We ran LAK on chalcopyrite CuGaTe2 [I-42d] and found that its calculated band gap is 1.01 eV. In experiments on it, the band gap is 1.2 eV. When Ga4As3Sb [I-42m] is calculated with DFT (PBEsol), the volume is 24.1 Å³ per atom.